Computed values

- AlLaPbS4 [P21, monoclinic]: HSE06 theoretical band-gap energy 3.20 eV
- SnCuTb3Se7 [P63, hexagonal]: r2SCAN volume per atom 24.5 A^3/atom
- FeY2H6 [Fm-3m, cubic]: r2SCAN formation enthalpy -0.55 eV/atom
- LiWO3(OH)·H2O [P21]: r2SCAN+rVV10 volume per atom 9.3 A^3/atom
- Li19Nb3Rh2Te5 [P4mm]: r2SCAN formation enthalpy -0.66 eV/atom
- Sn2CsBr5 [Ima2, orthorhombic]: r2SCAN+rVV10 volume per atom 34.0 A^3/atom [experiment: Sn2CsBr5 (I4/mcm): volume = 34.36 Å³/atom (diffraction)]
- body-centered tetragonal ZnO: HSE06 theoretical direct gap Eg^dir 2.54 eV [experiment: ZnO (adamantine, P63mc): band gap = 3.3 eV (300 K)]
- Th2CuN3 [Immm, orthorhombic]: r2SCAN total magnetic moment per atom 0.00 μB per atom
- TcZrSc [P4/mmm, tetragonal]: r2SCAN+rVV10 mass density 6.62 g/cm3, cohesive energy per atom 5.80 eV/atom, DOS at the Fermi level 0.957 per eV per atom
- Mg2SrF6 [Fm-3m, cubic]: HSE06 theoretical direct gap Eg^dir 9.25 eV, mass density 3.47 g/cm3
- Sr4SiI4 [C2/m], no spin: r2SCAN+rVV10 formation enthalpy -1.51 eV/atom
- AuNbS2 [P63/mmc]: PBEsol theoretical band-gap energy 0.00 eV